Simulation summary

Crystal; Symmetry; Case; Method; Remark; Result; expt.
FeSi-type PdAl; -; -; DFT (r2SCAN); -; density of states within about 0.4 eV of the Fermi level 0.256 states/eV per atom; -
ZrTi2N3 (zirconium titanium nitride); P-3m1; -; r2SCAN+D3(BJ)-ATM; -; density of states within about 0.4 eV of the Fermi level 0.378 states/eV per atom; -
rutile SnO2; P42/mnm; -; DFT (r2SCAN); -; volume 12.1 Å³ per atom; volume 11.92 Å³/atom (diffraction)
ErMn2Ge2; I4/mmm; -; PBEsol+DMFT; -; "largest lasting moment of a d shell in the paramagnet 2.198 μB; largest instantaneous moment of a d shell 2.776 μB"; -
zirconium disulphide (ZrS2); P2_1/m; (100) surface plane, thickness t = 19.2 Å; DFT (LDA); doubtful: it includes the strain energy of another functional's geometry; surface energy 0.41 J/m²; -
Cr2NbMoN4 (chromium niobium molybdenum nitride); P3m1; C atom occupying a N lattice site (next to 3 Cr and 3 Nb), substitution level 1/16; hybrid DFT (HSE06); -; density of states within about 0.4 eV of the Fermi level 0.355 states/eV per atom; -
Cs2HOCl; P21/m; (010) surface, 9.3 Å film; HISS; doubtful: it includes the strain energy of another functional's geometry; surface energy 0.16 J/m²; -
Sc-Fe-Co compound Sc4FeCo3; I4/mmm; (100) surface plane, thickness t = 10.8 Å; DFT-PBEsol; -; work function 4.00 eV; -
Cu6TaVTe8; P-4m2; neutral Te-on-Cu antisite (site 1 of 3), 32-atom cell; DFT-PBEsol; -; "net spin moment of the cell 1 μB; largest spin moment on one atom 0.635 μB"; -
La-Y-Al compound LaYAl2; P4/mmm; (110) surface plane, thickness t = 10.3 Å; DFT (r2SCAN); -; surface energy 1.01 J/m²; -
Cl1 I2 Li3; Imm2; neutral I monovacancy, simulation box of 30 atoms; AM05; -; "net spin moment of the cell 1 μB; largest spin moment on one atom 0.028 μB"; -
ZrSeTe; Cm; sheet, 1 layer; HSE06+D3(BJ); doubtful: this k-mesh is coarse for a metal; electron affinity 4.83 eV; -